Task: estimate the r2SCAN result for tetragonal Ta2WNb2 in I4mm, #107.
Answer: phonon-limited basal-plane resistivity at 300 K 13.29 uOhm cm, c-axis ρe-ph at 300 K 18.32 uOhm cm, electron-phonon coupling strength λ 0.875 and electron mean free path λ (300 K) 4.044 nm

Q: What does HSE06 give for hexagonal Ta3In3Al2 in P-62m, #189?
A: The formation enthalpy is 0.08 eV atom⁻¹.

Q: What does PBEsol give for rhombohedral FrCoF6 in R-3, #148 (remark: without LO-TO splitting)?
A: The highest Γ-point phonon frequency is 655 1/cm.

Task: estimate the r2SCAN result for monoclinic Ba2CN2Cl2 in C2/m, #12.
Answer: formation enthalpy -1.86 eV atom⁻¹

Task: estimate the rVV10 result for rhombohedral As3SbSe2Te4 in R3m, #160.
Answer: mean atomic volume 28.5 Å^3/atom

Q: What does rSCAN give for Na3LiTe2 in P-4m2 (remark: doubtful: it includes the strain energy of another functional's geometry)?
A: The formation enthalpy is -1.10 eV atom⁻¹.

Q: What does PBEsol give for orthorhombic IrB in Cmcm, #63?
A: The mean atomic volume is 11.1 Å^3/atom.

Task: estimate the PBEsol result for monoclinic In3GaNAs3 in Cm, #8.
Answer: computed VBM–CBM gap 0.00 eV

Task: estimate the SCAN result for cubic perovskite KTaO3.
Answer: mean atomic volume 12.6 Å^3/atom
In the lab, KTaO3 (Pm-3m) shows a volume of 12.69 Å³/atom (298 K, diffraction).

Q: What does HSE03 give for trigonal NiCo2Sn2 in P3m1, #156 (remark: without LO-TO splitting)?
A: The highest Γ-point phonon frequency is 312 1/cm.

Task: estimate the LDA result for monoclinic Cu2ZnSnSe3Te in Cm, #8 (ε_biax = +1.2% in the (001) plane).
Answer: density of states within about 0.2 eV of the Fermi energy 0.107 states/eV per atom

Task: estimate the MACE-MPA-0 (machine-learned potential) result for VMnIrNi in Pmmm (+2% uniaxial strain along [100]).
Answer: minimum optical phonon frequency ω_min at the Γ point (imaginary modes negative) 145.6 1/cm

Task: estimate the PET-MAD-S 1.6 (machine-learned potential) result for tetragonal ordered NaBr0.2I0.8 in I4/mmm, #139.
Answer: incompressibility 19 GPa

Q: What does MACE-MPA-0 (machine-learned potential) give for Pt4Au in I4/m?
A: The mean atomic volume is 16.1 Å^3/atom.

Task: estimate the r2SCAN result for tetragonal Ti3NbCN3 in P4/mmm, #123.
Answer: density 6.044 g/cm^3, mean nearest-neighbor separation 2.151 angstrom, a 4.302 angstrom, c-axis lattice parameter 4.312 angstrom and mean Nb-site bond distance (CN = 6) 2.153 angstrom

Task: estimate the SevenNet-0 (machine-learned potential) result for tetragonal CoPtSi4 in P4/mmm, #123.
Answer: minimum optical phonon frequency ω_min at the Γ point (imaginary modes negative) 39.22 1/cm

Task: estimate the PBEsol result for trigonal VCr2Rh9 in P-3m1, #164.
Answer: minimum optical phonon frequency ω_min at the Γ point (imaginary modes negative) 110.4 1/cm

Q: What does PBEsol give for rhombohedral KLaS2 in R-3m, #166 (ε_[1-100] = -1.5%, uniaxial)?
A: The minimum optical phonon frequency ω_min at the Γ point (imaginary modes negative) is 94.53 1/cm, the ε∞ (isotropic average) is 4.879 and the direction-averaged n(0) is 2.209.

Task: estimate the r2SCAN result for tetragonal YSi2TaS8 in I-4m2, #119.
Answer: static dielectric constant κ 19.1

Q: What does SevenNet-l3i5 (machine-learned potential) give for tetragonal ZrPtCu2 in P4/mmm, #123?
A: The VRH shear modulus G is 36.67 GPa, the Young's modulus E in the Hill approximation is 100.1 GPa, the single-crystal elastic constant C11 is 175.9 GPa, the single-crystal elastic constant C12 is 137.0 GPa, the single-crystal elastic constant C13 is 94.89 GPa and the single-crystal elastic constant C33 is 137.6 GPa.

Q: What does PBEsol give for monoclinic Ta2Nb7 in C2/m, #12?
A: The mean atomic volume is 17.6 Å^3/atom.

Q: What does SCAN give for InAl2SbAs2 in P3m1?
A: The computed lowest direct band-gap energy E_dir is 0.613 eV.

Task: estimate the MS1 result for orthorhombic Mg2Cd3S4Se in Imm2, #44 (at the lattice parameters of Mg2Zn3S4Se).
Answer: computed VBM–CBM gap 2.63 eV

Q: What does r2SCAN give for monoclinic GaSn3C3N in Pm, #6?
A: The formation enthalpy is 0.45 eV atom⁻¹.

Task: estimate the HSE06 result for hexagonal Mn3Pb in P63/mmc, #194 (remark: doubtful).
Answer: mean atomic volume 19.8 Å^3/atom

Q: What does HSE03 give for monoclinic RbSiH2 in C2, #5 (ε_biax = -1% in the (100) plane)?
A: The computed lowest direct band-gap energy E_dir is 2.832 eV.

Task: estimate the SevenNet-l3i5 (machine-learned potential) result for MoCo2Au2 in P-3m1.
Answer: mean atomic volume 14.9 Å^3/atom

Task: estimate the r2SCAN result for orthorhombic Tl3In2P3S3 in Pmm2, #25.
Answer: density 5.586 g/cm^3, mean nearest-neighbor separation 2.509 angstrom, a 4.167 angstrom, lattice parameter b 12.52 angstrom, c-axis lattice parameter 5.882 angstrom and mean In–neighbor distance (4 nearest neighbors) 2.535 angstrom

Q: What does HSE06 give for trigonal K6O2Se in P-31m, #162 (remark: without LO-TO splitting)?
A: The highest Γ-point phonon frequency is 298 1/cm.

Task: estimate the HSE06 result for tetragonal ScNb2Zn in P4/mmm, #123.
Answer: mean atomic volume 18.1 Å^3/atom

Q: What does r2SCAN give for orthorhombic CaNiOS in Cmc21, #36?
A: The density of states within about 0.4 eV of the Fermi energy is 0.803 states/eV per atom and the frequency of the highest optical mode at Γ in the computed cell is 520.4 1/cm.

Task: estimate the SevenNet-0 (machine-learned potential) result for rhombohedral PdRuF6 in R-3, #148 (ε_biax = +0.5% in the (0001) plane).
Answer: minimum optical phonon frequency ω_min at the Γ point (imaginary modes negative) 108.0 1/cm